First-principles data

At the DFT-HSE06 level, ZnMgGe$_3$Te$_5$ (R3m, No. 160) shows a calculated smallest valence-to-conduction band separation at the same k-point of 1.47 eV and a bandgap calculated with spin–orbit coupling (SOC) of 1.18 eV.
At the DFT-HSE06 level, AgCu$_3$P$_8$ (P2$_1$/c, No. 14) shows a calculated smallest valence-to-conduction band separation at the same k-point of 1.51 eV.
According to r2SCAN+U, Ir2WO6 (P-31m) has a calculated bandgap of 0.00 eV.
According to DFT-HSE06, Ti$_2$In$_2$O$_7$ (Fd-3m, No. 227) has a calculated smallest valence-to-conduction band separation at the same k-point of 2.28 eV, a bandgap calculated with spin–orbit coupling (SOC) of 2.06 eV, a calculated density of 5.96 g/cm³ and a formation energy with respect to competing phases of 126 meV atom⁻¹.
At the r2SCAN+rVV10 level, PdBa$_4$As$_2$ (R-3m, No. 166) shows a V/N of 34.6 A^3/atom.
At the DFT-r2SCAN level, Zn$_3$Sc$_3$O (211) (Fd-3m, No. 227) shows an E$_{surf}$ of 1.59 J/m².
According to OFR2, FeCu (P4/mmm) has an E$_f$ of 0.16 eV atom⁻¹. In experiments on FeCu (alloy, Fm-3m), the formation enthalpy is 25.99 kJ/mol (DSC heat of decomposition into Fe and Cu).
According to DFT-HSE06, Sn$_3$Cu$_3$Ba$_6$SbSe$_{16}$ (R3c, No. 161) has a calculated smallest valence-to-conduction band separation at the same k-point of 1.65 eV, a calculated density of 5.18 g/cm³ and a formation energy with respect to competing phases of 5 meV atom⁻¹.
At the r2SCAN+rVV10 level, Sn$_7$PbO$_{16}$ (Fmmm, No. 69) shows an E$_f$ of -1.83 eV atom⁻¹.
At the DFT-r2SCAN level, beryllium diphosphide (BeP$_2$) (P4$_1$2$_1$2, No. 92) shows a net spin moment of 0.00 μB/atom.
At the HSE06+D3 level, CsCl$_3$ (Pnma, No. 62) shows a calculated bandgap of 4.16 eV.
At the DFT-r2SCAN level, Sn$_4$PdNi$_2$ (C2/m, No. 12) shows a modulus of rigidity of 49 GPa and a Young's modulus of 129 GPa.
At the DFT-r2SCAN level, the (111) surface of ZrSi2 (Cmcm) shows a WF of 4.00 eV. Experiment gives ZrSi2 (Cmcm) a work function of 3.8 eV (298 K).
According to isotropic Eliashberg theory in r2SCAN, Mo$_6$HgS$_8$ (R-3, No. 148) has a T$_c$ (isotropic Migdal–Eliashberg) of 18.4 K. As measured, Mo6HgS8 (monoclinic Mo2S3 type) has a superconducting temperature of 6.3 K (synthesised at high pressure, not Chevrel phase).
At the DFT-r2SCAN level, AlSc$_4$N$_4$ (I4/mmm, No. 139) shows a calculated density of 4.07 g/cm³, a formation energy with respect to competing phases of 81 meV atom⁻¹, an E$_{coh}$ of 6.20 eV atom⁻¹ and a DOS at the Fermi level of 0.21 per eV per atom.
At the Boltzmann equation in PET-MAD, on a structure that the potential relaxed and DFT didn't level, Cu$_2$SiTe$_3$ (Cmc2$_1$, No. 36) (temperature: 300) shows a relative weight of the Wigner coherence term in κ$_{lat}$ at room temperature (BTE with an ML interatomic potential) of 1.48 %, a four-phonon scattering fraction for heat-carrying phonons at room temperature (BTE, MLIP) of 16.1 %, a phonon MFP at 50% of cumulative κ$_L$ at room temperature from the Boltzmann transport equation with an MLIP of 118.8 nm, an aa component of the lattice thermal conductivity tensor at room temperature (phonon Boltzmann equation, ML interatomic potential) of 5.58 W m-1 K-1, a MLIP-based phonon thermal conductivity in the b direction at room temperature from Boltzmann transport theory of 5.92 W m-1 K-1 and a lattice thermal conductivity κ$_L$ in the c direction at room temperature from the phonon BTE with a machine learning interatomic potential of 6.79 W m-1 K-1.
At the Boltzmann equation in PET-OMat, on a structure that the potential relaxed and DFT didn't level, V$_2$BF$_7$ (P-3, No. 147) (temperature: 300) shows a directionally averaged lattice contribution to the thermal conductivity at room temperature (MLFF + BTE) of 1.88 W m-1 K-1, a κ$_{ph}$ at room temperature along the most thermally conductive direction, from the BTE using a machine learning potential (MLP) of 2.52 W m-1 K-1, an isotopically pure mean κ$_L$ at room temperature (MLIP, BTE) of 1.90 W m-1 K-1, a mean relative phonon linewidth at room temperature (BTE, machine-learning potential) of 4.90 %, a relative weight of the Wigner coherence term in κ$_{lat}$ at room temperature (BTE with an ML interatomic potential) of 18.47 % and a four-phonon scattering fraction for heat-carrying phonons at room temperature (BTE, MLIP) of 28.4 %.
According to DFT-r2SCAN, ThNd$_7$B$_{48}$ (P4/mmm, No. 123) has a reflectance difference between polarizations at 555 nm of 2 points.
According to DFT-r2SCAN, Hf3TaC4 (R-3m) has an E$_f$ of -1.01 eV atom⁻¹.
At the DFT-r2SCAN level, BeBiSiBO$_6$ (Pca2$_1$, No. 29) shows an E$_f$ of -2.42 eV atom⁻¹.
According to DFT-HSE06, SbAsTe$_2$S (R3m, No. 160) has a calculated smallest valence-to-conduction band separation at the same k-point of 0.68 eV.
At the DFT-r2SCAN level, FeNiB2 (Pmc21) shows a calculated density of 7.10 g/cm³, a formation energy with respect to competing phases of 8 meV atom⁻¹, an E$_{coh}$ of 5.68 eV atom⁻¹ and a DOS at the Fermi level of 0.35 per eV per atom.
At the DFT-r2SCAN level, PtThSb$_3$ (Pbcm, No. 57) shows a net spin moment of 0.00 μB/atom.
According to r2SCAN+rVV10, the (112) surface of Be2GeSiN4 (I-4) (remark: may be polar) has an E$_{surf}$ of 3.36 J/m².